First-principles data

In2TeSe (space group P2/m, #10) by vdW-DF2 => ΔHf -0.43 eV/atom
Ba2SiO4 (space group P21/m, #11) by MACE-MPA-0 (machine-learned potential) => ΔHf -3.06 eV/atom; vs measured: Ba2SiO4 (Pnma): formation enthalpy -2297 kJ/mol (298 K, calorimetry)
Ta3Se12I (space group P4/mnc) by DFT (LDA) (remark: doubtful: it includes the strain energy of another functional's geometry) => ΔHf -0.56 eV/atom
WRhPtNi (space group I-4m2, #119) by r²SCAN-L (remark: doubtful: it includes the strain energy of another functional's geometry) => ΔHf -0.22 eV/atom
SrTaIr2Al (space group I-4m2, #119) by DFT-PBEsol => ΔHf -0.55 eV/atom
InPd4Bi2Sb (space group Imm2, #44) by DFT-PBEsol => ΔHf -0.38 eV/atom
Ce4CuPt3In2 (space group Amm2, #38) by PET-OMat-S (machine-learned potential) => ΔHf -0.84 eV/atom
Ca4BiTe2Br (space group I4/mmm) by PET-OMAD-S (machine-learned potential) => ΔHf -1.51 eV/atom
WSi3C4 (space group Cm) by PET-OMAD-S (machine-learned potential) => ΔHf 0.15 eV/atom
WMoSe2Te2 (space group Cm, #8), isolated sheet, 1 layer by MS2 (remark: doubtful: it includes the strain energy of another functional's geometry) => ΔHf -0.41 eV/atom
CaAuIn2 (space group Cmcm, #63) by DFT-PBEsol => ΔHf -0.58 eV/atom
CrFe2Ni5 (space group I4/mmm, #139) by DFT-PBEsol (remark: doubtful) => ΔHf -0.02 eV/atom
wolframite-type MgMoO4 by DFT (LDA) (remark: doubtful: it includes the strain energy of another functional's geometry) => ΔHf -2.68 eV/atom; vs measured: MgMoO4 (C2/m): formation enthalpy -2.419 eV/atom (298 K, Kubaschewski's thermochemical tables)
W3Mo2S10 (space group Cm, #8) by N12 (remark: doubtful: it includes the strain energy of another functional's geometry) => ΔHf -0.85 eV/atom
KIrF6 (space group R-3m) by DFT (r2SCAN) => ΔHf -2.13 eV/atom
Cs2GeF2Cl4 (space group I4/mmm) by DFT (r2SCAN) => ΔHf -2.08 eV/atom
RhNiSi4 (space group R-3m, #166) by hybrid DFT (HSE06) (remark: doubtful: it includes the strain energy of another functional's geometry) => ΔHf -0.50 eV/atom
HfNb2C3 (space group P-3m1, #164) by MS-PBEl (remark: doubtful: it includes the strain energy of another functional's geometry) => ΔHf -0.73 eV/atom
Mg3Bi2 (space group R-3c, #167) by PET-MAD-S 1.6 (machine-learned potential) => ΔHf -0.28 eV/atom; vs measured: Mg3Bi2 (P-3m1): formation enthalpy -126.8 kJ/mol
TiSnSSe3 (space group Cm, #8), isolated sheet, 1 layer by SG4 (remark: doubtful: it includes the strain energy of another functional's geometry) => ΔHf -0.71 eV/atom
ZrCu2Sn (space group P63/mmc) by hybrid DFT (HSE06) (remark: doubtful: it includes the strain energy of another functional's geometry) => ΔHf -0.34 eV/atom
Ag7In3 (space group C2/m, #12) by DFT (r2SCAN) => ΔHf -0.04 eV/atom
Co3Ru3Ni2Cu6 (space group Amm2, #38) by DFT (r2SCAN) (remark: doubtful: it relaxed to a cell whose proportions differ from the given one's by over 8%) => ΔHf 0.16 eV/atom
BaBiS2F (space group P4/nmm, #129) by DFT (LDA) (remark: doubtful: it includes the strain energy of another functional's geometry) => ΔHf -2.00 eV/atom